{"compound": "MgCuFeF6", "space_group": "P321, #150", "method": "PBE+U", "formation enthalpy [eV per atom]": -2.69}
{"compound": "ordered Sn0.375Si0.625", "space_group": "C2/c, #15", "system": "-3.6% uniaxial strain along [100]", "method": "PBE", "lattice parameter a [angstrom]": 8.061, "lattice constant b [angstrom]": 11.94, "lattice parameter c [angstrom]": 9.291, "crystal density [g/cc]": 4.092, "mean distance to the closest neighbouring atom [angstrom]": 2.438, "shortest Si nearest-neighbour distance [angstrom]": 2.340}
{"compound": "Cd3F2Br2Cl2", "space_group": "Fmmm, #69", "system": "+0.5% uniaxial strain along [001]", "method": "PBE", "lattice parameter a [angstrom]": 8.619, "lattice constant b [angstrom]": 10.77, "lattice parameter c [angstrom]": 11.64, "crystal density [g/cc]": 3.727, "mean distance to the closest neighbouring atom [angstrom]": 2.409, "shortest F nearest-neighbour distance [angstrom]": 2.155}
{"compound": "PbHf4C3Ge2", "space_group": "R3m", "system": "at 6 GPa", "method": "r2SCAN+rVV10", "mean atomic volume [Å³ per atom]": 18.5}
{"compound": "Gd6Pt13Al4", "space_group": "Im-3m", "method": "PBE+U", "lattice parameter a [angstrom]": 9.590}
{"compound": "BaSrRu2O6", "space_group": "Amm2, #38", "system": "+3% uniaxial strain along [100]", "method": "PBEsol", "total magnetic moment per atom [μB per atom]": 0.00}
{"compound": "ordered Si2.5Ge0.5N4", "space_group": "Pm, #6", "system": "+2% biaxial strain in the (001) plane", "method": "PBE+D3", "harmonic mean of the directional hole effective masses [m_e]": 1.030}
{"compound": "Co2FeSi", "space_group": "Fm-3m", "method": "SevenNet-l3i5 (machine-learned potential)", "mean atomic volume [Å³ per atom]": 11.1}
{"compound": "Nb3Mo3C4", "space_group": "P4mm, #99", "system": "-1.6% biaxial strain in the (001) plane", "method": "MACE-MPA-0 (machine-learned potential)", "mean atomic volume [Å³ per atom]": 12.2}
{"compound": "zinc(II) oxide", "system": "-1% uniaxial strain along [11-20]", "experiment": "unstrained ZnO (P63mc): band gap 3.37 eV (300 K)", "method": "PBE", "computed direct band gap [eV]": 0.697}
{"compound": "hexagonal perovskite cesium magnesium trichloride", "system": "-1.2% biaxial strain in the (0001) plane", "experiment": "unstrained CsMgCl3 (P63/mmc): band gap 8.5 eV", "method": "r2SCAN+D3(BJ)", "computed direct band gap [eV]": 5.974}
{"compound": "Sb2As2Se3Te3", "space_group": "Pm, #6", "system": "+2.4% uniaxial strain along [100]", "method": "PBE+D3(BJ)", "remark": "doubtful: the gap is so narrow that the bands may be crossed or inverted", "computed band-gap energy [eV]": 0.11}
{"compound": "defect chalcopyrite cadmium indium telluride", "method": "MACE-MPA-0 (machine-learned potential)", "compression modulus [GPa]": 25}
{"compound": "Cr13In6Ga7", "space_group": "R-3m", "method": "PBE", "lattice parameter a [angstrom]": 13.41, "lattice parameter c [angstrom]": 8.146}
{"compound": "Pt6Ge2Si", "space_group": "P-62m, #189", "method": "PBEsol", "mean density of states in a window of roughly ±0.2 eV centred on EF [states/eV per atom]": 0.204}
{"compound": "MnFe2Al", "space_group": "I4/mmm, #139", "system": "+1.5% biaxial strain in the (100) plane, other dimensions held", "method": "PBE", "computed band-gap energy [eV]": 0.00}
{"compound": "Hg2SeTe", "space_group": "P3m1", "method": "PBE", "mean atomic volume [Å³ per atom]": 34.6}
{"compound": "CuBiS2", "space_group": "I-42d, #122", "experiment": "CuBiS2 (emplectite, Pnma): density 6.393 g/cm³ (single crystal, X-ray density, X-ray diffraction)", "method": "PBE", "crystal density [g/cc]": 5.609, "mean distance to the closest neighbouring atom [angstrom]": 2.445, "lattice parameter a [angstrom]": 5.875, "lattice parameter c [angstrom]": 11.55, "average Bi-site bond length (4 nearest neighbors) [angstrom]": 2.747}
{"compound": "ordered Ge1.5Si1.5N4", "space_group": "R3, #146", "method": "LDA", "lowest optical phonon frequency at Γ (imaginary shown as negative) [1/cm]": 179.0}
{"compound": "anhydrite (calcium sulphate)", "method": "PBEsol", "remark": "doubtful", "harmonic mean of the directional hole effective masses [m_e]": 3.606}
{"compound": "M'-yttrium tantalate", "system": "-0.8% uniaxial strain along [100]", "experiment": "unstrained YTaO4 (P2/c): volume 12.21 Å³/atom (diffraction)", "method": "PBE", "mean atomic volume [Å³ per atom]": 12.6}
{"compound": "Ga2TeSe", "space_group": "P3m1", "method": "rev-vdW-DF2", "remark": "without LO-TO splitting", "highest-frequency Γ mode without LO–TO splitting [1/cm]": 282}
{"compound": "zircon-type yttrium arsenate", "space_group": "I41/amd, #141", "method": "SCAN", "computed direct band gap [eV]": 4.581}
{"compound": "ordered WS0.5Se1.5", "space_group": "P3m1, #156", "method": "rev-vdW-DF2", "mean atomic volume [Å³ per atom]": 19.9}